At the vdW-DF3-opt2 level, epsilon-FeSi (P213) shows a bulk modulus B of 222 GPa. As measured, FeSi (P213) has a bulk modulus of 160 GPa (B20, powder, neutron diffraction).
At the revPBE level, Na2Mg(CO3)2 (R-3) shows a bulk modulus B of 48 GPa. Measurements on it find a bulk modulus of 68.6 GPa (single crystal, synchrotron single-crystal XRD in a diamond-anvil cell).
At the PBE+D3 level, YAG (Y3Al5O12) (Ia-3d) shows a bulk modulus B of 177 GPa. Experiment gives Y3Al5O12 (Ia-3d) a bulk modulus of 178.2 GPa (ceramic).
According to optB86b-vdW, scheelite ZrGeO4 has a bulk modulus B of 217 GPa. When it is measured, the bulk modulus is 238 GPa.